Calculated properties

* ordered Cs1.5Rb0.5AuP (space group Pm, no. 6): HSE06 calculated largest gap near EF 1.238 eV, calculated energy separation between the highest filled and lowest empty states 1.238 eV
* Cs3Au2I (space group P4/mmm), neutral Au vacancy, 24-atom cell: r²SCAN (remark: doubtful: the moment doesn't fit the electron count, so bands are partly filled on this k-mesh) calculated largest gap near EF 2.155 eV, calculated energy separation between the highest filled and lowest empty states 0.000 eV
* Sr3VN3 (space group Cmcm): GW (G0W0 from r²SCAN) calculated largest gap near EF 1.352 eV, calculated energy separation between the highest filled and lowest empty states 1.352 eV
* In4GaAlP6 (space group P3m1), neutral P vacancy (site 2 of 6), 48-atom cell: DD-RSH-CAM calculated largest gap near EF 0.261 eV, calculated energy separation between the highest filled and lowest empty states 0.000 eV
* FKO6Te3 (space group R-3, no. 148), neutral vacant F site (VF), 44 atoms per supercell: r²SCAN+D4 calculated largest gap near EF 2.170 eV, calculated energy separation between the highest filled and lowest empty states 0.264 eV
* IrGaS (space group Pmn21), neutral S vacancy, 24-atom cell: HSE06 calculated largest gap near EF 0.669 eV, calculated energy separation between the highest filled and lowest empty states 0.669 eV
* Zr3WN6 (space group Cmc21), Mo substituting for W, 1 in 4: r²SCAN calculated largest gap near EF 1.940 eV, calculated energy separation between the highest filled and lowest empty states 1.940 eV
* chalcopyrite copper indium diselenide (space group I-42d, no. 122), Fe substitutional on Cu (FeCu), Fe doping level: 25%: sX-LDA (remark: doubtful: the moment doesn't fit the electron count, so bands are partly filled on this k-mesh) calculated largest gap near EF 0.792 eV, calculated energy separation between the highest filled and lowest empty states 0.000 eV, total magnetic moment per cell 3.75 Bohr magnetons, largest atomic spin magnetic moment 3.802 Bohr magnetons; vs experiment: undoped CuInSe2 (I-42d): band gap = 1.03 eV
* α-ferrous sulfate (space group Cmcm, no. 63), neutral vacant Fe site (VFe), 36 atoms per supercell: r²SCAN calculated largest gap near EF 0.919 eV, calculated energy separation between the highest filled and lowest empty states 0.000 eV
* SrTa4O11 (space group P6322): PBEsol+SOC calculated largest gap near EF 3.325 eV, calculated energy separation between the highest filled and lowest empty states 3.325 eV
* wolframite-type scandium tantalate, Br substitutional on O (BrO) (next to 2 Sc and 1 Ta), site fraction 1/16: optB88-vdW calculated largest gap near EF 2.592 eV, calculated energy separation between the highest filled and lowest empty states 0.353 eV
* rhombohedral bismuth telluride (space group R-3m, no. 166), Ta substitutional on Bi (TaBi), site fraction 1/14: HSE12s calculated largest gap near EF 0.399 eV, total magnetic moment per cell 2 Bohr magnetons, largest atomic spin magnetic moment 1.243 Bohr magnetons; vs experiment: undoped Bi2Te3 (rhombohedral tetradymite, R-3m): band gap = 0.17 eV
* Bi12Ge3Si2Te19 (space group P31m, no. 157), middle dopant pair: rVV10 calculated largest gap near EF 0.243 eV, calculated energy separation between the highest filled and lowest empty states 0.000 eV
* LN-type zinc metatitanate, Ca substitutional on Zn (CaZn), site fraction 1/8: LDA calculated largest gap near EF 2.842 eV, calculated energy separation between the highest filled and lowest empty states 2.842 eV; vs experiment: undoped ZnTiO3 (R-3): band gap = 3.1 eV
* ordered ZnSe0.2Te0.8 (space group Cm, no. 8), neutral antisite Zn on the Te sublattice (ZnTe) (site 4 of 4), 30 atoms per supercell: HSE12s calculated largest gap near EF 0.959 eV, calculated energy separation between the highest filled and lowest empty states 0.959 eV
* Br6Cs2MnSr (space group P-3m1, no. 164): LDA calculated largest gap near EF 1.652 eV, calculated energy separation between the highest filled and lowest empty states 1.652 eV
* Cd4Hg2Se3Te3 (space group P3m1), neutral Te-on-Se antisite (site 1 of 3), 36-atom cell: SCAN0 calculated largest gap near EF 1.129 eV, calculated energy separation between the highest filled and lowest empty states 1.129 eV
* alpha-lead(II) oxide (space group P4/nmm, no. 129), Cd substitutional on Pb (CdPb), site fraction 1/16: HSE06 calculated largest gap near EF 2.163 eV, calculated energy separation between the highest filled and lowest empty states 2.163 eV; vs experiment: undoped PbO (P4/nmm): band gap = 1.94 eV (300 K, optical absorption)
* potassium tribromide (space group R-3m, no. 166): r²SCAN+D4 calculated largest gap near EF 2.272 eV, calculated energy separation between the highest filled and lowest empty states 2.272 eV
* C4Si3Ti (space group P3m1, no. 156), vanadium substitutional on Ti (site 1 of 2), V doping level: 12.5%: TASK calculated largest gap near EF 0.890 eV, calculated energy separation between the highest filled and lowest empty states 0.000 eV
* Ba2ZrTiO6 (space group Fm-3m), In substituting for Ti, 1 in 4: r²SCAN+D3(BJ)-ATM (remark: doubtful: the cell isn't fully relaxed) calculated largest gap near EF 2.721 eV, calculated energy separation between the highest filled and lowest empty states 0.000 eV; vs experiment: undoped Ba2ZrTiO6 (alloy, Pm-3m): band gap = 3.3 eV (diffuse reflectance)
* Zn2Si2As3Sb (space group C2): HSE06 calculated largest gap near EF 1.397 eV, calculated energy separation between the highest filled and lowest empty states 1.397 eV
* HgSe4SiTl2 (space group I-42m, no. 121), neutral antisite Si on the Hg sublattice (SiHg), 32 atoms per supercell: BEEF-vdW calculated largest gap near EF 0.490 eV, calculated energy separation between the highest filled and lowest empty states 0.490 eV
* ordered In0.375Ga0.625Sb (space group Pmm2, no. 25), As substitutional on Sb (AsSb) (site 2 of 6), site fraction 1/16: B1WC (remark: doubtful: differences from other cells or methods may come from unequal k-meshes, smearings or other settings) calculated largest gap near EF 0.529 eV, calculated energy separation between the highest filled and lowest empty states 0.529 eV